Calculated properties

[GGA-PBEsol] ordered Sc0.5In0.5N (Pm, no. 6), uniaxially strained by +3% along [100]: strain energy = 9.494 meV/atom, σ (uniaxial, tension positive) = 8.492 GPa
[PBE+D3(BJ)] TiWMo2Se6Te2 (Cm, no. 8), -0.5% isotropic strain within the (100) plane: longest W–neighbour distance in the first coordination sphere = 2.741 Å, relative change in the (100) interplanar spacing = 0.237 %
[vdW-DF-cx] Y2ZrN2S2 (P-6m2, no. 187): conduction-band effective mass = 0.65 m₀
[MS2] KSnO3 (P4mm, no. 99) (remark: doubtful: the average over energy may be far from the value at the Fermi level itself, and can even change the other way): density of states within about 0.2 eV of the Fermi energy = 0.890 states/eV per atom
[PBE0@PBE] ordered Sn0.5Ge0.5O2 (Cmmm, no. 65), +1% isotropic strain within the (001) plane: calculated direct band gap = 3.376 eV
[GGA-PBE] Pd6GeSi2 (P-6, no. 174), pressurized to 9 GPa: density of states within about 0.2 eV of the Fermi energy = 0.220 states/eV per atom
[r2SCAN+rVV10] moncheite (platinum ditelluride): average volume per atom = 24.9 A^3/atom; vs experimental value: volume = 24.43 Å³/atom (diffraction)
[GGA-PBEsol] half-Heusler titanium cobalt antimonide, -3% isotropic strain within the (111) plane: average volume per atom = 15.9 A^3/atom
[GGA-PBEsol] ordered Zr0.5Ti0.5N (Cmmm, no. 65), +0.5% isotropic strain within the (010) plane: density of states within about 0.4 eV of the Fermi energy = 0.384 states/eV per atom, strain energy = 0.831 meV/atom, avg. in-plane stress (+ = tension) = 2.646 GPa
[MACE-MPA-0 (machine-learned potential)] TiCoPtRu (Pmmm): compression modulus = 221 GPa
[r²SCAN] YNbCoAu (Amm2, no. 38), uniaxially strained by -1.5% along [001]: longest Y–neighbour distance in the first coordination sphere = 2.829 Å, avg. transverse strain ε_T = 0.521 %
[PET-MAD-S 1.6 (machine-learned potential)] ordered Ga0.75Al0.25N (P3m1, no. 156), +2% isotropic strain within the (0001) plane: average volume per atom = 11.5 A^3/atom
[GGA-PBE] HfSn2S5Se, sheet, -1.2% biaxial strain in its plane: E_vac − E_CBM = 5.42 eV
[MACE-MPA-0 (machine-learned potential)] CoNiCu (C2, no. 5): Hill shear modulus = 82.13 GPa, modulus of elasticity (Hill average) = 213.4 GPa, isotropic Poisson ratio (VRH) = 0.299, isotropic aggregate V_P = 5.671 km/s, speed of sound (shear waves, polycrystal) = 3.037 km/s, θ_D^el = 450.5 K
[GGA-PBE] GaBAsSb (R3m): lowest q = 0 optical phonon frequency ν_opt (minus sign if imaginary) = 71.89 cm^-1
[LDA] PtNiSi2 (Pmn21): density of states within about 0.2 eV of the Fermi energy = 0.280 states/eV per atom